When the (001) facet of orthorhombic B3NTi3 [No. 63] (d_slab = 4.5 Å) is calculated with PBEsol, the theoretical E_gap is 0.00 eV.
When triclinic Pd5S [No. 2] is calculated with HSE06, the theoretical E_gap is 0.00 eV.
We ran vdW-DF3-opt1 on orthorhombic Au5GaSc6 [No. 65] and found that its theoretical E_gap is 0.00 eV.
We ran HSE06 on the (10-10) facet of rhombohedral AgAu2RhSc4 [No. 166] (d_slab = 6.8 Å) and found that its theoretical E_gap is 0.00 eV.
We ran v2-sregTM on the (001) facet of orthorhombic AgAl3 [No. 59] (d_slab = 11.1 Å) and found that its theoretical E_gap is 0.00 eV.
We ran OFR2 on the (10-11) facet of rhombohedral Cu2Sb3 [No. 167] (d_slab = 11.2 Å) and found that its theoretical E_gap is 0.00 eV.
We ran B3PW91 on monoclinic C3O8Si [No. 5] and found that its theoretical E_gap is 9.39 eV.
When the (010) surface of CdSn5Se6 [C2/m] (18.8 Å film) is calculated with LDA, the theoretical E_gap is 0.00 eV.
When orthorhombic GeN4Y2Zn [No. 42] is calculated with HSE06, the theoretical E_gap is 1.88 eV.
We ran r2SCAN on the (010) surface of Pb2Cd2SnSe5 [R-3m] (8.4 Å film) and found that its theoretical E_gap is 1.16 eV.
We ran HSE06 on rhombohedral silver gallium telluride (AgGaTe2) [No. 160] and found that its theoretical E_gap is 0.00 eV. In experiments on AgGaTe2 (chalcopyrite, I-42d), the band gap is 1.32 eV (direct).
When the (010) surface of Ba2CaUO6 [P21/c] (12.2 Å film) is calculated with r²SCAN+D3(BJ), the theoretical E_gap is 1.59 eV.
We ran rSCAN on monoclinic AgBa4P [No. 10] and found that its theoretical E_gap is 0.00 eV.
We ran HISS on the (010) surface of K2HgTe2 [C2/m] (7.0 Å film) and found that its theoretical E_gap is 2.94 eV.
We ran HSE06 on monoclinic Bi2NaNbO6 [No. 14] and found that its theoretical E_gap is 3.55 eV.
We ran PBEsol on cubic zirconium dodecaboride (ZrB12) [No. 225] and found that its theoretical E_gap is 0.00 eV. In experiments on it, the band gap is 0 eV (a metal, no gap).
When the (010) surface of La3PSe2 [C2/m] (19.1 Å film) is calculated with mBEEF, the theoretical E_gap is 0.00 eV.
When the (100) facet of orthorhombic potassium cuprate(III) (KCuO2) [No. 63] (d_slab = 6.7 Å) is calculated with HSE06, the theoretical E_gap is 2.17 eV.
We ran HSE06 on the (10-10) facet of rhombohedral NiRu5 [No. 155] (d_slab = 6.6 Å) and found that its theoretical E_gap is 0.00 eV.
When monoclinic ordered ZnSe0.2Te0.8 [No. 8] is calculated with PBEsol, the theoretical E_gap is 1.12 eV.
When tetragonal AgPd3Ti2 [No. 123] is calculated with mBEEF, the theoretical E_gap is 0.00 eV.
We ran HSE06 on the (110) facet of tetragonal AuPt3Zn2 [No. 123] (d_slab = 6.0 Å) and found that its theoretical E_gap is 0.00 eV.
When a sheet of SnO2 [P-3m1] (1 layer) is calculated with LDA, the theoretical E_gap is 2.73 eV. As measured, bulk SnO2 (rutile, P42/mnm) has a band gap of 3.8 eV (powder, UV-vis-NIR diffuse reflectance).
When orthorhombic CaMgO8Ti4 [No. 38] is calculated with PBEsol, the theoretical E_gap is 0.00 eV.